{"compound": "CdZrF6", "space_group": "Fm-3m", "method": "HSE06", "energy of formation [eV/atom]": -3.36}
{"compound": "Mg2Au2Ga", "space_group": "P-3m1", "method": "r2SCAN", "density [g/cm³]": 8.90, "energy above competing phases [meV/atom]": 34, "cohesive energy [eV/atom]": 3.10, "states at Fermi level [per eV per atom]": 0.22}
{"compound": "K2Na2TeO5", "space_group": "C2", "method": "r²SCAN with spin-orbit coupling", "band gap with spin-orbit coupling in r2SCAN [eV]": 2.50}
{"compound": "GdTaOs2", "space_group": "Fm-3m", "method": "r2SCAN", "energy of formation [eV/atom]": -0.12}
{"compound": "Li2Cu2IrO6", "space_group": "C2/m", "method": "r2SCAN", "volume [Å³/atom]": 10.3}
{"compound": "PaNiAsN", "space_group": "P4/nmm", "method": "r2SCAN", "remark": "the magnetic order is undecided", "net moment [μB/atom]": 0.00}
{"compound": "BaLaMn2O6", "space_group": "Fm-3m", "method": "r2SCAN", "largest atomic moment [μB]": 3.00, "magnetisation [T]": 0.69, "size of the spin polarisation at Fermi level [%]": 100, "lead of parallel spins over the best other order [meV per magnetic atom]": 21, "measured": "BaLaMn2O6 (A-site ordered perovskite, tetragonal, P4/mmm): saturation moment per atom = 0.6 μB (in 5 T field, magnetization)"}
{"compound": "RhSeCl", "space_group": "P-3m1", "method": "r²SCAN+rVV10", "energy of formation [eV/atom]": -0.76}
{"compound": "LiTl2TaTe4", "space_group": "I-42m", "method": "r²SCAN+rVV10", "volume [Å³/atom]": 32.3}
{"compound": "Na2HgSnSe4", "space_group": "I-42m", "method": "r²SCAN+rVV10", "density [g/cm³]": 4.68, "energy above competing phases [meV/atom]": 70, "cohesive energy [eV/atom]": 2.86}
{"compound": "FeO", "space_group": "I4_1/acd", "method": "r²SCAN+U", "largest altermagnetic splitting [eV]": 1.23, "mean altermagnetic splitting [eV]": 0.386, "lead of the best altermagnetic order over the best other [meV per magnetic atom]": 13.8}
{"compound": "Y2Te3", "space_group": "P-4m2", "method": "r2SCAN", "density [g/cm³]": 5.87, "energy above competing phases [meV/atom]": 65, "cohesive energy [eV/atom]": 4.64}
{"compound": "BeTeO4", "space_group": "I-4", "method": "HSE06", "net moment [μB/atom]": 0.00}
{"compound": "SrSeO3", "space_group": "P2_1/c", "method": "PBE", "density [g/cm³]": 4.25, "cohesive energy [eV/atom]": 4.61}
{"compound": "PrSiB3", "space_group": "I4_1/amd", "method": "PBE", "bulk modulus [GPa]": 140}
{"compound": "SrCdBiSb", "space_group": "Pnma", "method": "r2SCAN", "calculated band gap [eV]": 0.00}
{"compound": "Li2CoCl4", "space_group": "Cmmm", "method": "r²SCAN+U+rVV10", "largest atomic moment [μB]": 2.67, "magnetisation [T]": 0.00, "lead of parallel spins over the best other order [meV per magnetic atom]": -2, "measured": "ordered moment = 2.1 μB (for Co, 1.5 K, zero-field neutron powder diffraction), saturation moment per atom = 0.34 μB (powder, in a saturating field, 2.5 K, SQUID magnetisation at 70 kOe)"}
{"compound": "Cs3As", "space_group": "Pmmn", "method": "r2SCAN", "density [g/cm³]": 4.52, "cohesive energy [eV/atom]": 1.63}
{"compound": "CaF2", "space_group": "I4_1/amd", "method": "PBE", "energy of formation [eV/atom]": -3.87, "measured": "CaF2 (fluorite, Fm-3m): formation enthalpy = -1228 kJ/mol (298.15 K)"}
{"compound": "ThRhGa", "space_group": "P-62m", "method": "r2SCAN", "density [g/cm³]": 11.02, "energy above competing phases [meV/atom]": -56, "cohesive energy [eV/atom]": 5.69, "states at Fermi level [per eV per atom]": 0.59}
{"compound": "K2BiBr6", "space_group": "P2_1/c", "method": "r²SCAN+rVV10", "largest atomic moment [μB]": 0.09, "magnetisation [T]": 0.00}
{"compound": "Ti2MoSi2", "space_group": "P4/mbm", "method": "r2SCAN", "energy of formation [eV/atom]": -0.75}
{"compound": "spinel Dy2CdS4", "method": "r2SCAN", "density [g/cm³]": 5.30, "energy above competing phases [meV/atom]": -1, "measured": "density = 5.22 g/cm³ (spinel, directly measured)"}
{"compound": "Rb3Li2I5", "space_group": "Imm2", "method": "r²SCAN+rVV10", "volume [Å³/atom]": 37.4}